DFT results

Crystal, Space group, Functional, low-frequency dielectric constant, experiment
tetragonal spinel lithium zinc niobate, -, r2SCANh, 15.7, "static permittivity 15.6 (powder, microwave dielectric measurement)"
Sr2Nb2O7 (strontium pyroniobate), "Cmc2_1, orthorhombic", r2SCAN+D4, 46.0, static permittivity 42 (at 100 kHz)